Calculations on AlIn2Ga2P5 in I-4m2 with DFT-PBE yield a volume of 23.0 Å³/atom.
With DFT-PBEsol, we obtain for a neutral hafnium antisite on the titanium site (Hf_Ti) in ordered Hf0.5Ti0.5MoSi2 in Pm (32-atom cell, μi = μi(pure element)) (remark: doubtful: the cells may differ in a second way, such as a distortion that only some of them made, so their differences needn't come from the stated change) a formation energy of 0.07 eV.
Calculations on the (010) surface of Hf2TiC3 in Cmmm (20.3 Å film) with DFT-r2SCAN yield a surface energy of 1.84 J/m2.
Calculations on ordered Zn0.5Cd0.5Te in P-4m2 with DFT-PBE yield a highest zone-centre vibration of the computed cell of 163.3 cm⁻¹ and an energy of mixing from CdTe and ZnTe in the F-43m structure of 10.69 meV/atom.
When bulk GaSb (F-43m) is measured, the band gap is 0.67 eV (direct). Calculations on the (110) surface of GaSb (gallium(III) antimonide) (17.1 Å slab) with PBE0@PBE yield a calculated smallest direct gap of 1.937 eV.
With DFT-PBEsol, we obtain for the (010) surface of HfV3 in Cmmm (9.2 Å slab) a surface energy of 1.88 J/m2.
Calculations on a neutral hydrogen interstitial (H_i) in ordered Nb0.5Ta0.5MoS4 in P-6m2 (periodic cell with 36 atoms) with DFT-r2SCAN yield a density of states within about 0.4 eV of the Fermi level of 0.271 states/eV per atom.
When undoped YTaO4 (P2/c) is measured, the band gap is 5.1 eV (powder, absorption edge and luminescence excitation). With HSE06@PBE, we obtain for the neutral yttrium vacancy (V_Y) in M'-yttrium orthotantalate (periodic cell with 24 atoms) a calculated widest gap near the Fermi level of 3.387 eV, a calculated gap between filled and empty levels of 0.954 eV and a largest spin moment on one atom of 0.311 μB.
Calculations on a substitutional tungsten impurity at the vanadium site (W_V) (next to 6 N) in RuVCN in P3m1 (substituted fraction x = 1/8) with DFT-PBEsol (remark: doubtful: the average over energy may be far from the value at the Fermi level itself, and can even change the other way) yield a density of states within about 0.4 eV of the Fermi level of 0.584 states/eV per atom.
With optB88-vdW, we obtain for the (100) surface of BaLaGaO4 in I4mm (9.9 Å slab) a calculated smallest direct gap of 1.962 eV.
With DFT-PBEsol, we obtain for the neutral chlorine vacancy (V_Cl) in PbCl2 (lead dichloride) in Fm-3m (Cl-rich limit, 24-atom supercell) a formation energy of 3.26 eV.
With HSE06@PBE, we obtain for a thin (10-10)-oriented layer of ZnTe (zinc telluride) (approx. thickness 11 Å, O instead of the outermost Te) a calculated band gap of 1.28 eV.